| compound | space group | system | measured | method | result |
|---|---|---|---|---|---|
| HgTaSe$_2$ | P-6m2, No. 187 | - | - | r2SCAN+rVV10 | volume 25.2 Å³ per atom |
| TlCuSe$_4$ | P2$_1$/c, No. 14 | - | - | DFT (r2SCAN) | high-frequency dielectric constant ε$_∞$ (r2SCAN) 12.37 |
| Li$_2$Ga | Cmcm, No. 63 | - | formation enthalpy -73.8 kJ/mol (by direct reaction calorimetry) | DFT (r2SCAN) | formation energy -0.30 eV/atom |
| alpha-trizinc diphosphate | - | - | volume 12.80 Å³/atom (diffraction) | DFT (PBEsol) | volume 13.1 Å³ per atom |
| PbFe$_2$O$_4$ | Pnma, No. 62 | - | - | r2SCAN+U | net spin moment 0.00 μ_B/atom |
| Ba$_4$Ir$_6$O$_{19}$ | I23, No. 197 | - | - | DFT (r2SCAN) | net spin moment 0.00 μ_B/atom |
| zinc-blende aluminium antimonide | - | temperature: 100 | - | r2SCAN+rVV10 | lattice thermal conductivity along the most conductive direction at 100 K (BTE, r2SCAN) 226.29 W/(m K); Tr(κ$_L$)/3 of the isotopically pure material at 100 K (BTE, r2SCAN functional) 263.21 W/(m K); 4ph scattering rate Γ$_{4ph}$ normalised by the total rate for heat-carrying modes at 100 K (BTE with r2SCAN force constants) 4.7 %; cutoff MFP giving half of the total lattice thermal conductivity at 100 K by the BTE with the r2SCAN meta-GGA 1815.4 nm; lattice contribution to the thermal conductivity along a at 100 K (Boltzmann transport, r2SCAN functional) 226.29 W/(m K); κ$_{ph}$(100 K) parallel to b from the Peierls–Boltzmann equation at the r²SCAN level 226.29 W/(m K) |
| NiGeO$_4$ | Cmmm, No. 65 | - | - | DFT (r2SCAN) | formation energy -1.27 eV/atom |
| MnPt3O8 | Pmc21 | - | - | DFT (r2SCAN) | cutoff MFP giving half of the total lattice thermal conductivity at 300 K by the BTE with the r2SCAN meta-GGA 142.6 nm; 4ph scattering rate Γ$_{4ph}$ normalised by the total rate for heat-carrying modes at 300 K (BTE with r2SCAN force constants) 2.6 % |
| Cu$_4$CdSn | P6$_3$mc, No. 186 | - | - | DFT (r2SCAN) | bulk elastic modulus 115 GPa |
| BeSeO$_4$ (beryllium selenate) | I-4, No. 82 | temperature: 300 | - | Boltzmann equation in r2SCAN+rVV10 | r²SCAN+rVV10 κ$_l$,avg at T = 300 K 19.4 W/(m K); smallest eigenvalue of the κ$_L$ tensor at 300 K (r2SCAN-BTE) 17.27 W/(m K); ratio of κ$_L$ in the most conductive direction to that in the least conductive at 300 K (Boltzmann transport, r²SCAN) 1.19; mean relative spectral width of the phonon modes at 300 K from Boltzmann transport theory at the r²SCAN level 0.96 %; wave-like tunneling fraction of the lattice thermal conductivity at 300 K from the Boltzmann transport equation with r2SCAN 0.54 % |
| hexagonal GST-124 | R-3m, No. 166 | - | formation enthalpy -79.14 kJ/mol, or -0.1172 eV/atom (layered tetradymite-like, 298 K, silver-saturated, extrapolated from 455-505 K, EMF of galvanic cells) | rev-vdW-DF2 | formation energy -0.11 eV/atom |